In experiments on TiCo2Sn (Fm-3m), a = 6.076 Å (diffraction) and the density is 8.49 g/cm³ (AlCu2Mn type, X-ray density).
Q: What does PBEsol give for L21 TiCo2Sn?
A: The lattice parameter a is 6.005 Å, the D_calc is 8.726 g/cm^3 and the mean nearest-neighbour (NN) spacing is 2.600 Å.

Q: What does r²SCAN give for HfZr2TiO8 in I-42m (+1% uniaxial strain along [110])?
A: The lattice parameter a is 5.030 Å, the unit cell dimension c is 10.40 Å, the D_calc is 6.773 g/cm^3, the mean nearest-neighbour (NN) spacing is 1.980 Å, the minimum distance from Ti to its nearest neighbors is 1.847 Å and the longest Ti bond length in the first coordination shell is 1.870 Å.

Measurements on Ge3N4 (Fd-3m) find a = 8.213 Å (γ, spinel) and a density of 6.57 g/cm³ (γ, spinel).
Task: estimate the PBE result for cubic spinel Ge3N4.
Answer: lattice parameter a 8.312 Å, D_calc 6.337 g/cm^3 and mean nearest-neighbour (NN) spacing 1.945 Å

In experiments on unstrained CaPdF6 (LiSbF6 type, R-3), the density is 3.8 g/cm³ (direct density measurement). In experiments on unstrained CaPdF6 (R-3), a = 5.19, c = 14.59 Å (diffraction).
Task: estimate the PBEsol result for CaPdF6 in R-3 (-2% biaxial strain in the (0001) plane).
Answer: lattice parameter a 5.120 Å, unit cell dimension c 14.77 Å, D_calc 3.872 g/cm^3, mean nearest-neighbour (NN) spacing 1.956 Å, minimum distance from F to its nearest neighbors 1.912 Å and longest F bond length in the first coordination shell 1.912 Å

Measurements on unstrained K2PtC2 (P-3m1) find a = 5.094, c = 5.227 Å (4 K, neutron powder diffraction).
Task: estimate the PBE result for K2PtC2 in P-3m1 (+2% biaxial strain in the (0001) plane).
Answer: lattice parameter a 5.292 Å, unit cell dimension c 5.218 Å, D_calc 3.902 g/cm^3, mean nearest-neighbour (NN) spacing 2.147 Å, minimum distance from Pt to its nearest neighbors 1.970 Å and longest Pt bond length in the first coordination shell 1.970 Å

In the lab, K2SeBr6 (Fm-3m) shows a = 10.38 Å (K2PtCl6 type (J1_1)).
Q: What does r²SCAN give for K2SeBr6 in Fm-3m?
A: The lattice parameter a is 10.48 Å, the D_calc is 3.668 g/cm^3, the mean nearest-neighbour (NN) spacing is 2.829 Å, the minimum distance from Se to its nearest neighbors is 2.578 Å and the longest Se bond length in the first coordination shell is 2.578 Å.

Task: estimate the PBEsol result for CoNi2Si6 in Immm.
Answer: lattice parameter a 3.784 Å, lattice parameter b 5.332 Å, unit cell dimension c 11.35 Å, D_calc 5.002 g/cm^3, mean nearest-neighbour (NN) spacing 2.303 Å and minimum distance from Ni to its nearest neighbors 2.319 Å

Experimentally, Ba2ZnS3 (Pnma) has a = 12.05, b = 4.21, c = 12.65 Å (diffraction, on the paper's own axes) and a density of 4.52 g/cm³ (orthorhombic, calculated from lattice parameters).
Task: estimate the PBE result for Ba2ZnS3 in Pnma.
Answer: lattice parameter a 12.17 Å, lattice parameter b 4.258 Å, unit cell dimension c 12.74 Å, D_calc 4.389 g/cm^3, mean nearest-neighbour (NN) spacing 2.649 Å and minimum distance from Zn to its nearest neighbors 2.331 Å